Crystal & Symmetry & System & Theory & Calculated band gap [eV] & lab value \\
\hline
MgCdSi2As4 & No. 39 & - & hybrid DFT (HSE06) & 0.23 & - \\
La8IrRuZn6 & Cmmm & at 3 GPa & vdW-DF-cx & 0.00 & - \\
CaZnSiGeN4 & No. 82 & under biaxial strain of +2% in the (001) plane & r²SCAN50 & 6.43 & - \\
Pb4SnSe2Te3 & No. 160 & - & hybrid DFT (HSE06) & 0.72 & - \\
Ru2PtAl3 & No. 123 & external pressure of 10 GPa & HSE12 & 0.00 & - \\
C2H14F4O5TeZr & No. 2 & - & HSE06+D3(BJ) & 5.73 & - \\
SrTaO2 & No. 12 & - & DFT (r2SCAN) & 0.00 & - \\
B2 CoGa & Pm-3m & at 20 GPa & HISS & 0.00 & - \\
zirconium ditelluride & No. 194 & - & r²SCAN+D3(BJ) & 0.00 & - \\
BaNi3 & No. 166 & under biaxial strain of +1.5% in the (0001) plane & DFT (r2SCAN) & 0.00 & - \\
Mo4CuGeC2 & P-6m2 & - & HSE12s & 0.00 & - \\
Cs2CrClBr5 & No. 107 & under biaxial strain of -2.4% in the (001) plane & hybrid DFT (HSE06) & 0.00 & - \\
W & I4/mmm & - & DFT (LDA) & 0.00 & W (Im-3m): band gap = 0 eV (a metal, no gap) \\
Pb2HgSnTeSe3 & Pm & at 6 GPa & hybrid DFT (HSE06) & 0.00 & - \\
Pt3Cu4 & No. 160 & under biaxial strain of +3% in the (10-10) plane & DFT-PBEsol & 0.00 & - \\
In2Au2Sn3 & No. 139 & under uniaxial strain of +1% in the [010] direction & DFT (r2SCAN) & 0.00 & - \\